| crystal | space group | system | theory | cell volume per atom [A^3/atom] | experiment |
|---|---|---|---|---|---|
| Hf2Ti3N5 | R-3m | -1% uniaxial strain along [0001] | MACE-MPA-0 (machine-learned potential) | 10.4 | - |
| rhombohedral ordered Hg₀.₅Zn₀.₅Te | No. 160 | - | GGA-PBEsol | 31.2 | - |
| zinc-blende SiC | - | +1.2% uniaxial deformation along [001] | MACE-MPA-0 (machine-learned potential) | 10.6 | unstrained SiC (F-43m): volume 10.35 Å³/atom (diffraction) |
| trigonal Hf₆O | No. 162 | - | WC | 19.0 | - |
| trigonal Ba₅V₄O₁₅ | No. 164 | - | PBE+U | 13.6 | - |
| HgZnSeTe | P3m1 | - | Stillinger-Weber (force field) | 27.7 | - |
| trigonal Al₃AsSb₂ | No. 156 | -1.5% uniaxial deformation along [112̄0] | GGA-PBE | 27.7 | - |
| orthorhombic NiCu₂Al₃ | No. 42 | - | GGA-PBEsol | 13.4 | - |
| tetragonal Mg₂GeTiO₆ | No. 123 | - | GGA-PBEsol | 10.5 | - |
| tetragonal BaCaTiO₄ | No. 107 | - | r²SCAN | 14.1 | - |
| CdZnO2 | P3m1 | +1.2% biaxial strain in the (0001) plane | GGA-PBE | 14.8 | - |
| VC | P-6m2 | - | GGA-PBEsol | 9.0 | VC (Fm-3m): volume 9.14 Å³/atom (diffraction) |